GW (G0W0@r²SCAN) predicts that Ca3HfSnO7 (space group I4mm) has a calculated energy band gap of 4.92 eV.
HSE06 predicts that HgPb4S5 (space group R-3m) has a calculated energy band gap of 1.05 eV.
Measurements on Sn (α) find a band gap of 0.0 eV (0 K, direct). HSE06 gives simple cubic tin a calculated energy band gap of 0.00 eV.
LDA predicts that intermetallic Cr2Pt2AgAu3 (space group Fmmm) has a calculated energy band gap of 0.00 eV.
PBE0 gives PbHg3Te4 (lead mercury telluride) (space group I-42m) a calculated energy band gap of 1.46 eV.
r2SCAN gives CdZn4S2Se3 (space group Imm2) (-2% biaxial strain in the (100) plane) a calculated energy band gap of 1.82 eV.
HSE06 predicts that NbMoTe4 (niobium molybdenum telluride) (space group P-3m1) has a calculated energy band gap of 0.00 eV.
r²SCAN0 gives GeO4Si (space group Fdd2) a calculated energy band gap of 7.58 eV.
HSE06 predicts that LaNd2SnO (lanthanum neodymium tin oxide) (space group P4/mmm) (biaxial ε∥ = +1%, (001) plane) has a calculated energy band gap of 0.00 eV.
PBEsol gives Ba2AuS2Br (space group R-3m) a calculated energy band gap of 2.32 eV.
Experimentally, unstrained TaFeSb (F-43m) has a band gap of 0.53 eV (room-temperature FTIR reflectance). HSE06 gives TaFeSb (tantalum iron antimonide) (space group P63mc) (same cell size and shape as ZrFeSb) a calculated energy band gap of 0.35 eV.
HSE06 gives NaLiZnO2 (space group P3m1) a calculated energy band gap of 3.38 eV.
PBEsol+D3 predicts that phosphorus trifluoride (PF3) (space group Ama2) has a calculated energy band gap of 5.77 eV.
HSE06 predicts that Zr2Mo2CN3 (space group Imm2) has a calculated energy band gap of 0.00 eV.
HSE06 gives BaCa3Ge4O12 (space group Pm) (-3.6% equibiaxial strain in (100), other strain components zero) a calculated energy band gap of 3.85 eV.
r²SCANh+SOC gives GeH2F2 (space group C2/m) a calculated energy band gap of 3.55 eV.
HSE06+D3(BJ) gives TiAs4 (titanium arsenide) (space group Cmmm) a calculated energy band gap of 0.00 eV.
LDA gives As2MnO6 (space group P-31m) (same cell size and shape as MnSb2O6) a calculated energy band gap of 0.00 eV.
HSE06 predicts that SbSe2Sn (space group P21/m) has a calculated energy band gap of 0.00 eV.
GW (G0W0@PBEsol) gives B2 PdAl (space group Pm-3m) (+1.6% biaxial strain in the (001) plane) a calculated energy band gap of 0.00 eV.
LDA gives SSe2Sn2TeZn2 (space group P3m1) (at p = 6 GPa) a calculated energy band gap of 0.00 eV.
r2SCAN gives intermetallic MnCr5 (space group Cmmm) (same cell size and shape as MoCr5) a calculated energy band gap of 0.00 eV.
HSE06+D3(BJ) predicts that BrF3Sn (space group Pmmn) has a calculated energy band gap of 3.51 eV.
As measured, CoPt (phase not stated) has a band gap of 0 eV (metallic, no gap). PBEsol gives intermetallic CoPt (space group P4/nmm) a calculated energy band gap of 0.00 eV.
GAM predicts that scandium disilicide (ScSi2) (space group Cmcm) (same cell size and shape as ScGe2) (remark: doubtful: it relaxed to a cell whose proportions differ from the given one's by over 8%) has a calculated energy band gap of 0.00 eV.
r2SCAN gives KAgO2 (potassium silver oxide) (space group Pmmm) (biaxial ε∥ = -2%, (001) plane) a calculated energy band gap of 0.99 eV.
BEEF-vdW gives Nb3SSe (space group Cmcm) a calculated energy band gap of 0.00 eV.
optPBE-vdW gives C6H5BrN2 (space group P-1) a calculated energy band gap of 1.85 eV.
TPSS predicts that TaMoRu3Co3 (space group P-4m2) (+2.25% shear strain between [100] and [001]) has a calculated energy band gap of 0.00 eV.
HSE06 gives Zr3TiSe8 (space group Cmmm) (+1.5% uniaxial strain along [010]) a calculated energy band gap of 0.51 eV.
HSE06 predicts that intermetallic Au4Cu3 (space group I4/mmm) (remark: doubtful: it relaxed to a cell whose proportions differ from the given one's by over 8%) has a calculated energy band gap of 0.00 eV.
HSE06 predicts that intermetallic La4Pd3Rh (space group P-1) (biaxial ε∥ = -2%, (001) plane) has a calculated energy band gap of 0.00 eV.